1. NaCaAt$_{3}$ [P6$_{3}$/mmc, hexagonal], under an applied pressure of 3 GPa: r2SCAN meta-GGA change in volume -16.34 %
2. Co2ZnSn [Fm-3m], +0.8% biaxial strain in the (110) plane: DFT (PBEsol) (remark: without LO-TO splitting) highest zone-center phonon frequency 234 cm⁻¹
3. LuHTeSe [Pm, monoclinic]: DFT-LDA volume 23.9 Å³ per atom
4. Cs$_{2}$CaCl$_{4}$ [I4/mmm, tetragonal]: HSE06 hybrid DFT volume 36.4 Å³ per atom
5. CdHg$_{2}$Zn$_{2}$Se$_{5}$ [I$\bar{4}$m2, tetragonal]: DFT (PBEsol) shear modulus (Hill average) 18.59 GPa, Young's modulus (Hill average) 50.25 GPa, elastic constant C11 85.54 GPa, elastic constant C12 33.07 GPa, elastic constant C13 49.35 GPa, elastic constant C33 72.86 GPa
6. InSbSe$_{3}$ [Cmc2$_{1}$, orthorhombic]: PBEsol+D3(BJ) (remark: doubtful: it includes the strain energy of another functional's geometry) formation energy -0.34 eV per atom
7. NbMoS$_{3}$Se [P3m1, trigonal], under uniaxial strain of -0.75% in the [11$\bar{2}$0] direction: rev-vdW-DF2 volume 19.4 Å³ per atom
8. Cu$_{2}$MgSiO$_{4}$ [C2/m, monoclinic]: SevenNet-l3i5 (machine-learned potential) volume 10.5 Å³ per atom
9. 2H-GaP, biaxial ε$_{∥}$ = +1.5%, (11$\bar{2}$0) plane: DFT (PBEsol) volume 20.5 Å³ per atom [expt.: unstrained GaP (F-43m): volume 20.24 Å³/atom (diffraction)]
10. HfH$_{2}$SeS [C2/m, monoclinic]: HSE06+D3(BJ) elastic Debye temperature 215.3 K
11. Ca$_{4}$N$_{2}$Se [Cmcm, orthorhombic]: GW (G0W0@r²SCAN) calculated smallest direct gap 1.749 eV
12. CoPt3O6 [Cmmm], at 4 GPa: HSE06 hybrid DFT (remark: not the ground state) volume 10.8 Å³ per atom
13. RhSn [P6$_{3}$/mmc, hexagonal]: DFT-LDA lowest optical phonon at the zone centre (negative if imaginary) 149.7 cm⁻¹
14. MgMoN2 [P63/mmc]: PBE0-1/3 calculated smallest direct gap 3.501 eV
15. Fe3PdN [Pm-3m]: MS-PBEl net magnetic moment 1.70 μB per atom
16. Ca$_{3}$SnF$_{2}$ [Cmcm, orthorhombic]: r2SCAN meta-GGA volume 22.9 Å³ per atom
17. RuBr$_{3}$ [C2/m, monoclinic]: BEEF-vdW largest spin moment on one atom 0.771 μB [expt.: RuBr3 (BiI3-type honeycomb, R-3): ordered moment 0.74 μB (for Ru, 3 K, neutron powder diffraction)]
18. Hf$_{2}$TiS$_{4}$Se$_{2}$ [Cm, monoclinic]: N12 hole mass (harmonic mean over directions) 0.298 m_e
19. AuInTe$_{2}$ [P1, triclinic]: r²SCAN+D3(BJ) mean electron effective mass 0.36 electron masses
20. Rb₂InBiI₆ [R-3], at the lattice parameters of Cs₂InBiI₆: DFT (PBEsol) (remark: doubtful) static dielectric constant 19.0
21. Cs$_{2}$PbZn$_{2}$S$_{4}$ [C2/m, monoclinic]: TASK mean electron effective mass 0.47 electron masses
22. ScVB4 [P6/mmm]: HSE06 hybrid DFT calculated band gap 0.00 eV
23. ScMoN$_{3}$ [Ama2, orthorhombic], biaxial ε$_{∥}$ = +3%, (100) plane: r2SCAN meta-GGA energy relative to the unstrained cell 12.02 meV/atom, mean in-plane stress, positive in tension 4.336 GPa
24. K$_{4}$PdPtS$_{4}$ [Cm, monoclinic]: revPBE0 bulk modulus 34 GPa
25. KRb3AuICl2 [Pm]: HSE06 hybrid DFT calculated band gap 3.72 eV
26. B27 FeB: HSE06 hybrid DFT (remark: doubtful; without LO-TO splitting) highest zone-center phonon frequency 937 cm⁻¹
27. ZrTiAl$_{6}$ [P$\bar{6}$m2, hexagonal]: DFT (PBEsol) density of states within about 0.2 eV of the Fermi level 0.601 states/eV per atom, shear modulus (Hill average) 60.89 GPa, Young's modulus (Hill average) 153.6 GPa, elastic constant C11 194.6 GPa, elastic constant C12 66.02 GPa, elastic constant C13 73.89 GPa
28. AuCuZn2 [Pmmn]: vdW-DF2 density of states within about 0.4 eV of the Fermi level 0.316 states/eV per atom
29. Ca$_{2}$La$_{4}$Sn$_{2}$CN [I4/mmm, tetragonal]: r²SCAN+rVV10 volume 26.3 Å³ per atom
30. BeO [P4$_{2}$/mnm, tetragonal]: HSE06 hybrid DFT calculated band gap 9.19 eV [expt.: BeO (wurtzite, P63mc): band gap 10.63 eV (77 K, direct)]
31. Ba2LuO3F [P4/nmm]: DFT (PBEsol) bulk modulus 89 GPa
32. Ga3Al2AsSb4 [Imm2], -0.75% uniaxial strain along [010]: evGW0@r²SCAN calculated band gap 1.17 eV